DFT results

- zinc-blende gallium antimonide, at a pressure of 2 GPa: SCAN (remark: doubtful: it includes the strain energy of another functional's geometry) enthalpy relative to the R-3m structure -359.4 meV/atom
- Hg5S4Se in I-4m2: Stillinger-Weber (force field) volume 26 Å³ per atom
- In<sub>8</sub>P<sub>3</sub>As<sub>5</sub> in Amm2, No. 38, Amm2 chemical order, 54% hetero-pairs: LAK calculated smallest direct gap 0.884 eV
- AuCd<sub>3</sub> in Pm-3m, No. 221, (001) in-plane biaxial strain of -1.6%: DFT-PBEsol volume 19 Å³ per atom; vs experiment: unstrained AuCd3 (P63cm): volume 20.38 Å³/atom (diffraction)
- tistarite (titanium(III) oxide), (0001) in-plane biaxial strain of +3%: DFT-PBEsol volume 10 Å³ per atom; vs experiment: unstrained Ti2O3 (R-3c): volume 10.53 Å³/atom (diffraction)
- Ni<sub>4</sub>CrGeO<sub>8</sub> in F-43m, No. 216: DFT (r2SCAN) largest spin moment on one atom 1.690 μB
- La<sub>2</sub>ZnZrO<sub>6</sub> in Fm-3m, No. 225: MACE-MPA-0 (machine-learned potential) volume 14 Å³ per atom
- InGaS<sub>2</sub> in P-6m2, No. 187: PBEsol+D3(BJ)-ATM formation energy -0.6 eV per atom